Experiment gives NaI (Fm-3m) a band gap of 5.8 eV. At the GLLB-SC level, NaI in Fm-3m shows a computed minimum direct energy gap of 6.711 eV.
According to HSE06@PBE, a sheet of PbBrI has a computed minimum direct energy gap of 3.796 eV.
At the PBEsol level, Sr2ZrHfO6 in Pmm2 (on the lattice of Sr2ZrTiO6) shows a computed minimum direct energy gap of 3.918 eV.
In the lab, BN (hexagonal (h-BN), P63/mmc) shows a smallest direct gap of 6.4 eV (film, 300 K, photocurrent spectroscopy). At the HSEsol level, c-boron nitride (ε_biax = -0.8% in the (001) plane) shows a computed minimum direct energy gap of 10.49 eV.
Experimentally, unstrained AlP (zincblende, F-43m) has a smallest direct gap of 3.63 eV (at zone centre, extrapolated to 0 K). At the GW (G0W0 from PBE) level, zinc-blende aluminum phosphide (using the GaP cell parameters) shows a computed minimum direct energy gap of 4.052 eV.
At the HSE06 level, half-Heusler TiCoSb in F-43m (-3% biaxial strain in the (111) plane, other dimensions held) shows a computed minimum direct energy gap of 2.635 eV.
According to HSE06@PBE, GaAlAsP in Pm, #6 (-1.5% axial strain in the [010] direction) has a computed minimum direct energy gap of 2.014 eV.
At the HSE03 level, Sr2TiSnO6 in P4/mmm shows a computed minimum direct energy gap of 3.644 eV.
At the B3LYP level, cubic strontium zirconate in Pm-3m, #221 shows a computed minimum direct energy gap of 5.521 eV.
Measurements on In5P3As2 (alloy, F-43m) find a band gap of 0.93 eV (film, 4 K, photoluminescence). According to PBE, In₅P₃As₂ in R3m, #160 (+1.5% axial strain in the [0001] direction) (remark: doubtful: the gap is so narrow that the bands may be crossed or inverted) has a computed minimum direct energy gap of 0.019 eV.
At the r2SCAN level, Pb₂F₂ClBr in P4mm, #99 (+3% axial strain in the [100] direction) shows a computed minimum direct energy gap of 3.431 eV.
At the HSE06 level, CuSbOSe in R3m, #160 shows a computed minimum direct energy gap of 1.886 eV.
At the PBE level, Cs₃RbF₄ in Cmmm, #65 (+1.5% uniaxial deformation along [100], cell otherwise fixed) shows a computed minimum direct energy gap of 5.207 eV.
According to WC, Rb₂AgPO₄ in P2₁/m, #11 has a computed minimum direct energy gap of 2.180 eV.
At the PBE0 level, Pb3SnS4 in P4/mmm shows a computed minimum direct energy gap of 0.476 eV.
According to PBEsol, LaH₂F in P6/mmm, #191 has a computed minimum direct energy gap of 2.323 eV.